Simulation summary

## In3Ga2AlP6 [C2], (100) surface, 6.0 Å film
GGA-PBEsol results
VBM depth below vacuum: 5.51 eV

## tetragonal In5P3Sb2 [I-4m2], (100) facet, 6.5 Å slab
PBE+D3 results
EA: 4.42 eV

## hexagonal Ba3BAsO3 [P63/mmc]
revPBE+D3(BJ) results
calculated width of the largest electronic gap close to EF: 1.643 eV
calculated electronic gap between occupied and empty levels: 1.643 eV

## LiSr2ReO6 [I4/m]
LDA results
ΔEf: -2.94 eV/atom

## monoclinic manganese cadmium vanadium oxide MnCdV2O7 [C2]
GGA-PBE results
bulk modulus B0: 81 GPa

## AlBN2 [P3m1], neutral B vacancy, under -1.6% of biaxial strain in the (0001) plane, 36-atom cell, from the pure elements
MACE-MPA-0 (machine-learned potential) results
E_f: 3.93 eV

## monoclinic intermetallic TiMo2 [P21/m], (010) facet, 4.4 Å slab
GGA-PBEsol results
work function Φ: 4.47 eV

## cubic manganese platinum antimonide MnPtSb [F-43m], (110) facet, 4.3 Å slab
GGA-PBEsol results
work function Φ: 4.49 eV

## La2YH6F3 [R-3m]
GGA-PBEsol results
remark: doubtful
conduction-band effective mass: 1.71 m0

## WMoSTe3 [P3m1], neutral S vacancy, 24-atom cell
GGA-PBE results
remark: doubtful
total magnetic moment per cell: 0.222 μB
highest spin magnetic moment among all atomic sites: 0.076 μB

## tetragonal intermetallic CoNiAl2 [P4/mmm], (110) facet, 6.1 Å slab
LDA results
average DOS within approximately ±0.2 eV of the Fermi level: 0.651 states/eV per atom
highest spin magnetic moment among all atomic sites: 0.000 μB

## rhombohedral intermetallic BeCd5 [R32]
GGA-PBEsol results
remark: doubtful: the cell and its end members may not have kept one structure
alloy formation energy referenced to the P63/mmc phases of beryllium and cadmium: 225.9 meV atom⁻¹

## cubic In4AsP3 [P-43m]
GFN1-xTB (tight binding) results
volume per atom: 26.9 Å3/atom

## trigonal intermetallic Co2AlPb2 [P-3m1], point defect V_Al⁰, 30-atom supercell
LDA results
average outward displacement of the defect's nearest neighbors: -0.089 Å
largest atomic shift in the host crystal: 0.117 Å

## zinc-blende InP [F-43m]
r²SCAN results
VRH shear modulus G: 34.29 GPa
Young's modulus E in the Hill approximation: 88.12 GPa
elastic stiffness constant C11: 97.93 GPa
elastic stiffness constant C12: 53.45 GPa
elastic stiffness constant C44: 45.84 GPa
Poisson's ratio νH in the Hill approximation: 0.285
experiment: shear modulus = 34.3 GPa (isotropic average of measured elastic constants), Young's modulus = 89 GPa, C11 = 102.2 GPa (zinc blende, 300 K), C12 = 56 GPa, C44 = 46 GPa, Poisson's ratio = 0.37 (zincblende, single crystal, 300 K, stress and strain within (111) plane, derived from measured elastic constants, ultrasound velocity)

## Co3NiFe4 [Im-3m], neutral Ni vacancy, 32-atom cell, from the pure elements
GGA-PBE results
E_f: 1.06 eV